DFT results

A neutral missing Bi atom (V_Bi) in a sheet of Bi2Se3 (calculated in a cell of 35 atoms) was studied in PBE+D3, where its work function equals 6.04 eV. The (001) surface of RuCoSi2 (P21) (13.7 Å film) was studied in r²SCAN (remark: doubtful), where its work function equals 4.47 eV. a TiSe(10-10) slab (P63/mmc) (thickness t = 5.8 Å) was studied in rev-vdW-DF2, where its work function equals 4.09 eV. Within RPBE, a MnVO4(100) slab (Cmmm) (thickness t = 6.3 Å) is found to have a work function of 6.19 eV. Within PBE, a Sb substitutional on W (Sb_W) (next to 6 Se) in a sheet of W4Se7S (25% Sb-doped) (remark: doubtful) is found to have a work function of 4.93 eV. Within r²SCAN, a CoAgCu2(11-20) slab (P-6m2) (thickness t = 6.5 Å) is found to have a work function of 4.36 eV. a MgSb2(010) slab (P21/m) (thickness t = 10.1 Å) was studied in PBE, where its work function equals 3.81 eV. Within PBE, a ScNiSi(010) slab (Pnma) (thickness t = 8.0 Å) is found to have a work function of 4.03 eV. a WMo(010) slab (Cmmm) (thickness t = 6.7 Å) was studied in PBE, where its work function equals 4.77 eV. a TaNbN2(11-20) slab (P-6m2) (thickness t = 7.3 Å) was studied in LDA, where its work function equals 4.50 eV. A sheet of 3R-TaS2 (R3m) (2 layers) was studied in PBE+D3(BJ), where its work function equals 5.94 eV. When TaS2 (P63/mmc) is measured, the work function is 5.6 eV. A neutral missing P atom (V_P) in a sheet of BP (calculated in a cell of 32 atoms) was studied in LDA, where its work function equals 4.62 eV. Within r²SCAN, a thin (11-20)-oriented layer of TaB2 (film thickness ~9 Å) is found to have a work function of 4.71 eV. a GaAlSb2(100) slab (P-4m2) (thickness t = 6.5 Å) was studied in PBEsol (remark: doubtful), where its work function equals 4.75 eV. Within PBEsol, a PtPdGe2(010) slab (P21/m) (thickness t = 7.3 Å) is found to have a work function of 4.72 eV. Within PBE, a TaNbP2(010) slab (Imm2) (thickness t = 5.0 Å) is found to have a work function of 4.60 eV. Within RPBE, a NbMo2(100) slab (Fmmm) (thickness t = 6.3 Å) is found to have a work function of 3.01 eV. a TiSi(010) slab (Cmmm) (thickness t = 4.1 Å) was studied in PBE, where its work function equals 3.62 eV. A 2D slab of NbWSe4 (C2/m) (2-layer slab) was studied in r2SCAN+D3(BJ), where its work function equals 5.53 eV. Within PBEsol, a trirutile CoTa2O6(001) slab (thickness t = 9.0 Å) is found to have a work function of 5.42 eV. a CoNi2Si6(100) slab (I4/mmm) (thickness t = 5.7 Å) was studied in r²SCAN, where its work function equals 5.05 eV. Within LDA, a delta′-Ti2N(001) slab (thickness t = 4.4 Å) is found to have a work function of 3.20 eV. a PdNiSi2(110) slab (Pmm2) (thickness t = 9.1 Å) was studied in PBEsol, where its work function equals 4.81 eV. Within PBEsol, a LaRu2P2(101) slab (I4/mmm) (thickness t = 7.5 Å) is found to have a work function of 4.69 eV.